formula; symmetry; system; measured; method; remark; result
Sr₃Bi₂Se₆; R3̄m, No. 166; Vac(Se)[0] center (next to 3 Bi and 3 Sr), 33-atom cell, chemical potentials of the pure elements; -; r²SCAN+D3(BJ); -; formation enthalpy 3.13 eV
(010) FeGaGe surface; Fddd, No. 70; thickness t = 4.3 Å; -; HSE06 hybrid DFT; -; "electronic DOS in a window of about ±0.2 eV centered on the Fermi energy 0.292 states/eV per atom; spin polarization P close to the Fermi level -28.20 %; largest atomic spin magnetic moment 2.936 μB"
In₄Ga₄P₇As; P1, No. 1; Vac(P)[0] center (site 3 of 7), 32-atom cell, chemical potentials of the pure elements; -; r2SCAN meta-GGA; doubtful: it includes the strain energy of another functional's geometry; formation enthalpy 2.38 eV
Ca₂Pb₂Te₃S; I4/mmm, No. 139; -; -; r2SCAN meta-GGA; -; formation energy -1.25 eV per atom
(100) Cu₂InGaSe₂Te₂ surface; C2, No. 5; thickness t = 8.8 Å; -; HSE06 hybrid DFT; -; surface energy 0.60 J/m2
La2HfZrPt2; Ibam; -; -; DFT (PBEsol); -; "electronic DOS in a window of about ±0.4 eV centered on the Fermi energy 0.869 states/eV per atom; modulus of rigidity (Hill average) 22.83 GPa; E_VRH 63.46 GPa; Hill-averaged Poisson ratio 0.390; longitudinal wave velocity of the polycrystalline aggregate 3.483 km s⁻¹; transverse elastic wave velocity in the polycrystal 1.480 km s⁻¹"
AuAg₆Zn₂; C2/m, No. 12; -; -; DFT (PBEsol); -; computed bandgap energy 0.00 eV
(101) Hf₅MnSb₂ surface; I4/mcm, No. 140; thickness t = 7.3 Å; -; DFT (PBEsol); -; "electronic DOS in a window of about ±0.2 eV centered on the Fermi energy 0.945 states/eV per atom; largest atomic spin magnetic moment 0.000 μB"
Y₈CoAg₂; C2/m, No. 12; -; -; MS-B86bl; -; formation energy -0.14 eV per atom
diamond cubic Si; -; Te(Si) center, 1 in every 54 substituted; undoped Si (diamond cubic, Fd-3m): band gap = 1.12 eV (300 K, absorptance spectroscopy with Tauc analysis); r²SCAN+rVV10; doubtful: the moment doesn't fit the electron count, so bands are partly filled on this k-mesh; "computed largest gap near EF 0.393 eV; computed ε(lowest unoccupied) − ε(highest occupied) 0.000 eV"
SrCaAuSi₃; Fmmm, No. 69; As(Si) center (site 1 of 2), 1 in every 12 substituted; -; DFT (PBEsol); -; substitution energy E_sub -0.07 eV
(100) Ag₅F₃Br₂ surface; C2/m, No. 12; thickness t = 15.4 Å; -; HSEsol+SOC; -; computed bandgap energy 1.00 eV
(010) HfZrSn surface; Pnma, No. 62; thickness t = 9.6 Å; -; DFT (PBEsol); -; surface energy 1.76 J/m2
Al₄Ti₃C₆; R3̄m, No. 166; Hf(Ti) center (site 2 of 2), 1 in every 12 substituted; -; r²SCAN+SOC; doubtful: it includes the strain energy of another functional's geometry; substitution energy E_sub -0.33 eV
(100) Mg₂HgZn₂Se₅ surface; I4̄m2, No. 119; thickness t = 8.3 Å; -; DFT (PBEsol); -; valence band maximum below the vacuum level 5.55 eV
(0001) MgNi₂Cu₃ surface; R3̄m, No. 166; thickness t = 6.3 Å; -; HSEsol; -; computed bandgap energy 0.00 eV
Hf₃Zr₄CN₆; P1, No. 1; Vac(N)[0] center (site 1 of 6), 28-atom cell, chemical potentials of the pure elements; -; r2SCAN meta-GGA; doubtful; formation enthalpy 3.54 eV
MnFe₃B₄; Pmm2, No. 25; Oᵢ[0] center, supercell size: 32 atoms; -; r2SCAN meta-GGA; -; "electronic DOS in a window of about ±0.4 eV centered on the Fermi energy 0.436 states/eV per atom; spin polarization P close to the Fermi level -21.77 %; total spin magnetic moment of the cell 31.92 μB; largest atomic spin magnetic moment 2.399 μB"
W2TiMoSi4; Pmm2; -; -; DFT (PBEsol); -; electronic DOS in a window of about ±0.4 eV centered on the Fermi energy 0.528 states/eV per atom
Cu₂Ti₃CrS₈; R3̄m, No. 166; Cr(Ti)[0] center, supercell size: 28 atoms; -; r2SCAN meta-GGA; not the ground state; "electronic DOS in a window of about ±0.4 eV centered on the Fermi energy 0.281 states/eV per atom; largest atomic spin magnetic moment 2.839 μB"
SrCaNCl; R3m; -; -; DFT (PBEsol); -; "modulus of rigidity (Hill average) 35.68 GPa; E_VRH 88.85 GPa; C11 113.8 GPa; C12 35.44 GPa; C13 30.43 GPa"
(001) TiCoP surface; Pnma, No. 62; thickness t = 13.5 Å; -; r²SCAN+rVV10; -; surface energy 3.13 J/m2
Sn₂TiO₄; P4₂/mbc, No. 135; Ge(O) center (next to 1 Sn and 2 Ti), 1 in every 16 substituted; Sn2TiO4 (P42/mbc): optical gap = 1.5 eV (roughly, the onset of the photovoltage, at an unstated temperature, by surface photovoltage spectroscopy, on a powder); DFT (PBEsol); -; "computed largest gap near EF 0.513 eV; computed ε(lowest unoccupied) − ε(highest occupied) 0.513 eV"
Ti5C4O; Immm; -; -; DFT (PBEsol); -; elastic Debye temperature θD 933.7 K
(100) LaFeSi₃ surface; I4mm, No. 107; thickness t = 4.1 Å; -; HISS; -; "electronic DOS in a window of about ±0.2 eV centered on the Fermi energy 0.151 states/eV per atom; spin polarization P close to the Fermi level -0.73 %; largest atomic spin magnetic moment 2.879 μB"
TiS2; -; Zr substituting for Ti in a sheet, 1 in 12; -; HSE12; -; "computed largest gap near EF 0.899 eV; computed ε(lowest unoccupied) − ε(highest occupied) 0.899 eV"
Ti₃TaAl₂N₂; P3m1, No. 156; O(N) center (next to 3 Ta and 3 Ti), 1 in every 8 substituted; -; MACE-MPA-0 (machine-learned potential); -; substitution energy E_sub -1.01 eV
(0001) Co₄Ni₃ surface; P6₃/m, No. 176; thickness t = 7.9 Å; -; DFT (PBEsol); -; magnetization M 1.26 Bohr magnetons per atom
ErSeO₃Cl; Pnma, No. 62; -; -; DFT (PBEsol); -; magnetization M 0.50 Bohr magnetons per atom
PdNiZn5; P4/mmm; Au substituting for Zn (14-fold site), 1 in 20; -; DFT-LDA; -; electronic DOS in a window of about ±0.4 eV centered on the Fermi energy 0.356 states/eV per atom
Cu₂CdGeSSe₃; Cm, No. 8; -; -; DFT-LDA; -; V/N 21.7 Å³ per atom
SrZnB₂O₅; C2, No. 5; Bᵢ[0] center, 27-atom cell, chemical potentials of the pure elements; -; r2SCAN meta-GGA; -; formation enthalpy 3.21 eV